| Crystal | Space group | Case | lab value | Method | Remark | net magnetic moment μ [μ_B/atom] |
|---|---|---|---|---|---|---|
| Y₂FeNi | No. 123 | - | - | optB88-vdW | - | 0.36 |
| MnPd₅ | No. 189 | +6.75% shear strain between [1-100] and [11-20] | - | GGA-PBEsol | not the ground state | 0.80 |
| FeB₂ | No. 191 | on the lattice of MoB2 | - | OFR2 | - | 1.05 |
| Ta₂FeCoNi₄ | No. 65 | - | - | r²SCAN | - | 0.41 |
| Pb2Fe2OS2F2 | I4/mmm | -3% biaxial strain in the (001) plane, other dimensions held | - | DFT-LDA | - | 0.72 |
| Ba₂IrNiO₆ | No. 225 | +3% biaxial strain in the (001) plane | - | r²SCAN+rVV10 | - | 0.50 |
| Mn₂FeSi | No. 123 | on the lattice of Mn2FeZn | - | vdW-DF-cx | - | 1.19 |
| ScZrRuCo | No. 216 | on the lattice of ScZrRuIr | - | MS-B86bl | - | 0.14 |
| HfFe₅ | No. 216 | at 7.5 GPa | - | r²SCAN+rVV10 | - | 1.93 |
| Sr₂Fe₃O₅ | No. 65 | on the lattice of Sr2Cu3O5 | - | GGA-PBEsol | - | 0.94 |
| MoFeCoSi | No. 216 | - | - | BEEF-vdW | - | 0.69 |
| CaPr₂S₃ | No. 164 | on the lattice of CaLu2S3 | - | HSE03 | - | 0.68 |
| Co₄Al₃Ge | No. 47 | - | - | HSEsol | - | 0.31 |
| MgPd₃Ni₂ | No. 164 | - | - | PBEsol+SOC | - | 0.23 |
| Ti₃Mg₂ | No. 166 | -0.8% biaxial strain in the (0001) plane | - | WC | - | 0.39 |
| FeCo₂AlC | No. 123 | -1% biaxial strain in the (100) plane | - | revTPSS | - | 0.27 |
| Fe₅Pb | No. 164 | - | - | MS2 | - | 2.11 |
| Fe2NiSn | F-43m | - | - | HSE | - | 1.50 |
| FeSc₃N | No. 221 | - | - | DFT-LDA | doubtful | 0.16 |
| Ba₂CaRuO₆ | No. 87 | - | - | GGA-PBEsol | not the ground state | 0.19 |
| Co₂AgAl₂ | No. 8 | - | - | MS-B86bl | - | 0.43 |
| CoNiAgCu | No. 25 | - | - | HSE | - | 0.76 |
| MgCoO₂ | No. 123 | - | - | GGA-PBEsol | not the ground state | 0.56 |
| YCo₂SiP | No. 107 | - | - | mBEEF | - | 0.25 |
| RhPd | No. 187 | on the lattice of PtPd | - | HSE12 | - | 1.00 |
| Fe7Ga | I4/mmm | +3% biaxial strain in the (110) plane, other dimensions held | - | AM05 | - | 2.13 |
| NaFeSe₃ | No. 148 | - | - | GGA-PBEsol | - | 0.00 |
| B2 NiMn | Pm-3m | +4.5% uniaxial strain along [111] | - | HSE | - | 2.50 |
| NbFe4Pd | F-43m | - | - | WC | - | 1.18 |
| Pt₇Ni | No. 225 | +2% biaxial strain in the (001) plane, other dimensions held | - | DFT-LDA | doubtful | 0.20 |
| Heusler FeCo₂Ge | No. 225 | +1.6% uniaxial strain along [111], other dimensions held | unstrained FeCo2Ge (full-Heusler, Fm-3m): saturation moment per atom = 1.385 μB | MS0 | - | 1.50 |
| SrFe₂Sb₂ | No. 164 | - | - | MS-B86bl | - | 1.10 |